According to r2SCAN, Ba4Ru3O10 (#64) (remark: without LO-TO splitting) has a highest Γ-point phonon frequency of 705 cm^-1.

At the r2SCAN level, AlB2-type BaGa2 (remark: without LO-TO splitting) shows a highest Γ-point phonon frequency of 188 cm^-1.

At the r²SCAN+rVV10 level, BaAu2SiSe4 (#23) (remark: without LO-TO splitting) shows a highest Γ-point phonon frequency of 414 cm^-1.

According to r2SCAN, Ca5Ta4O15 (#165) (remark: without LO-TO splitting) has a highest Γ-point phonon frequency of 881 cm^-1.

At the r2SCAN level, NdTm3S6 (#11) (remark: without LO-TO splitting) shows a highest Γ-point phonon frequency of 350 cm^-1.

According to r2SCAN, K2SO4 (#62) (remark: without LO-TO splitting) has a highest Γ-point phonon frequency of 1164 cm^-1. Experimentally, K2SO4 (Pnma) has a highest zone-centre phonon of 1146 cm⁻¹ (powder, Raman).

According to r2SCAN, VBe12 (#139) (remark: without LO-TO splitting) has a highest Γ-point phonon frequency of 881 cm^-1.

At the r²SCAN+U level, NiTa2Te2O10 (P-1) (remark: without LO-TO splitting) shows a highest Γ-point phonon frequency of 845 cm^-1.

According to r²SCAN+rVV10, RbSbS2 (#2) (remark: without LO-TO splitting) has a highest Γ-point phonon frequency of 351 cm^-1.

At the r²SCAN+U+rVV10 level, MnInF3 (#2) (remark: without LO-TO splitting) shows a highest Γ-point phonon frequency of 376 cm^-1.

At the r²SCAN+rVV10 level, Rb2SiS3 (#12) (remark: without LO-TO splitting) shows a highest Γ-point phonon frequency of 591 cm^-1.

According to r2SCAN, Sr2Nb2O7 (Cmc21) (remark: without LO-TO splitting) has a highest Γ-point phonon frequency of 859 cm^-1. When it is measured, the highest zone-centre phonon is 864.9 cm⁻¹ (300 K, Raman scattering).

At the r²SCAN+rVV10 level, InGaSeS (#164) (remark: without LO-TO splitting) shows a highest Γ-point phonon frequency of 306 cm^-1.

At the r2SCAN level, BaCaB2O5 (P21/c) (remark: has imaginary modes; without LO-TO splitting) shows a highest Γ-point phonon frequency of 1471 cm^-1.

According to r2SCAN, BaAg2HfF8 (#10) (remark: has imaginary modes; without LO-TO splitting) has a highest Γ-point phonon frequency of 574 cm^-1.

At the r²SCAN+U level, CuMn2F9 (P-3m1) (remark: has imaginary modes; without LO-TO splitting) shows a highest Γ-point phonon frequency of 571 cm^-1.

According to r2SCAN, Ag3ScF6 (#182) (remark: has imaginary modes; without LO-TO splitting) has a highest Γ-point phonon frequency of 575 cm^-1.

At the r²SCAN+rVV10 level, Sb2AsS2 (C2/m) (remark: without LO-TO splitting) shows a highest Γ-point phonon frequency of 327 cm^-1.

According to r2SCAN, CuMgF6 (#148) (remark: without LO-TO splitting) has a highest Γ-point phonon frequency of 582 cm^-1.

According to r2SCAN, KZn4Sb3O12 (#146) (remark: without LO-TO splitting) has a highest Γ-point phonon frequency of 716 cm^-1.

According to r²SCAN+rVV10, AlSiSe (#166) (remark: without LO-TO splitting) has a highest Γ-point phonon frequency of 504 cm^-1.

At the r²SCAN+U+rVV10 level, FeWO4Cl (#129) (remark: has imaginary modes; without LO-TO splitting) shows a highest Γ-point phonon frequency of 1026 cm^-1.

At the r²SCAN+rVV10 level, borcarite (Ca4Mg[B4O6(OH)6](CO3)2) (remark: has imaginary modes; without LO-TO splitting) shows a highest Γ-point phonon frequency of 3863 cm^-1.

At the r²SCAN+U level, Tl2FeF5 (#123) (remark: has imaginary modes; without LO-TO splitting) shows a highest Γ-point phonon frequency of 491 cm^-1.

At the r²SCAN+rVV10 level, ordered CdTe0.5Se0.5 (#160) (remark: without LO-TO splitting) shows a highest Γ-point phonon frequency of 178 cm^-1.

According to r2SCAN, BaFeN2 (#64) (remark: without LO-TO splitting) has a highest Γ-point phonon frequency of 781 cm^-1.

At the r2SCAN level, NaIO2F2 (#63) (remark: without LO-TO splitting) shows a highest Γ-point phonon frequency of 864 cm^-1.

According to r²SCAN+rVV10, CuAlGeTe4 (#82) (remark: without LO-TO splitting) has a highest Γ-point phonon frequency of 317 cm^-1.

At the r2SCAN level, AuGa (#62) (remark: without LO-TO splitting) shows a highest Γ-point phonon frequency of 198 cm^-1.

At the r²SCAN+rVV10 level, BaSnS2 (#6) (remark: without LO-TO splitting) shows a highest Γ-point phonon frequency of 302 cm^-1.

According to r2SCAN, Ruddlesden-Popper SrSm2Al2O7 (remark: without LO-TO splitting) has a highest Γ-point phonon frequency of 721 cm^-1.

According to r2SCAN, Gd2S3 (#62) (remark: without LO-TO splitting) has a highest Γ-point phonon frequency of 337 cm^-1.